Calculated properties

Cu<sub>5</sub>NiSn<sub>2</sub> (Amm2, orthorhombic), -3% biaxial strain in the (010) plane / PET-OMat-S (machine-learned potential) / volume per atom: 14 Å3/atom
Hg2SSe (Cm), +0.8% biaxial strain in the (010) plane / DFT (LDA) / volume per atom: 27 Å3/atom
ordered Si<sub>0.5</sub>Ge<sub>0.5</sub> (Imm2, orthorhombic) / DFT-PBE / volume per atom: 22 Å3/atom
CoFePd<sub>2</sub> (Fm-3m, cubic) / DFT-PBEsol / volume per atom: 13 Å3/atom
Mo<sub>5</sub>N<sub>6</sub>Nb (P-3m1, trigonal) / PET-OMat-S (machine-learned potential) / volume per atom: 10 Å3/atom
AgLiZnS2 (I-4m2) / DFT (LDA) / volume per atom: 16 Å3/atom
CCdFKO<sub>3</sub> (P-6m2, hexagonal) / revPBE+D3(BJ) / volume per atom: 15 Å3/atom [experiment: volume = 14.44 Å³/atom (293 K, diffraction)]
ordered Sn<sub>0.25</sub>Ge<sub>0.125</sub>Si<sub>0.625</sub> (Pm, monoclinic) / GFN1-xTB (tight binding) / volume per atom: 24 Å3/atom
AlGa<sub>2</sub>Sb<sub>3</sub> (Imm2, orthorhombic) / DFT-r2SCAN / volume per atom: 29 Å3/atom
Si2GeSn (P3m1), -1.5% biaxial strain in the (0001) plane / GFN1-xTB (tight binding) / volume per atom: 24 Å3/atom
Pb<sub>2</sub>SeSnTe<sub>2</sub> (P-3m1, trigonal) / SevenNet-0 (machine-learned potential) / volume per atom: 33 Å3/atom
ordered Cd<sub>0.5</sub>Hg<sub>0.5</sub>Se (P-4m2, tetragonal), -3% biaxial strain in the (001) plane / PET-OMat-S (machine-learned potential) / volume per atom: 30 Å3/atom
HfS<sub>2</sub> (P2<sub>1</sub>/c, monoclinic) / DFT-r2SCAN / volume per atom: 20 Å3/atom
Mg<sub>2</sub>PbPt (P6<sub>3</sub>/mmc, hexagonal), at 2 GPa / DFT-PBEsol / volume per atom: 20 Å3/atom
Hg<sub>3</sub>Pt<sub>3</sub>SnZn (Pmm2, orthorhombic) / PET-OMat-S (machine-learned potential) / volume per atom: 19 Å3/atom
CrGeLa<sub>3</sub>Si (Pnma, orthorhombic) / DFT-PBE / volume per atom: 27 Å3/atom
ordered Ta<sub>0.5</sub>Nb<sub>0.5</sub>P (C2, monoclinic), -0.5% biaxial strain in the (010) plane / DFT (LDA) / volume per atom: 15 Å3/atom
AsPRu<sub>2</sub>Ti<sub>2</sub> (P-6, hexagonal) / DFT (LDA) / volume per atom: 14 Å3/atom
wurtzite InSb (P6<sub>3</sub>mc, hexagonal), +2% biaxial strain in the (10-10) plane / DFT-PBE / volume per atom: 37 Å3/atom [experiment: unstrained InSb (F-43m): volume = 33.85 Å³/atom (diffraction)]
AlGaInO<sub>6</sub>Sc (R3, rhombohedral) / DFT-PBE / volume per atom: 11 Å3/atom
Ca<sub>2</sub>Cl<sub>2</sub>CuO<sub>2</sub> (I4/mmm, tetragonal) / DFT-PBEsol / volume per atom: 16 Å3/atom [experiment: volume = 15.99 Å³/atom (diffraction)]
Al<sub>2</sub>AsBSb<sub>2</sub> (P3m1, trigonal) / AM05 / volume per atom: 23 Å3/atom
ordered Ca<sub>0.5</sub>Sr<sub>0.5</sub>F<sub>2</sub> (R-3m, rhombohedral) / optB88-vdW / volume per atom: 15 Å3/atom
IrNa<sub>4</sub>O<sub>4</sub> (I4/m, tetragonal), -3.6% uniaxial strain along [110] / DFT-PBE / volume per atom: 14 Å3/atom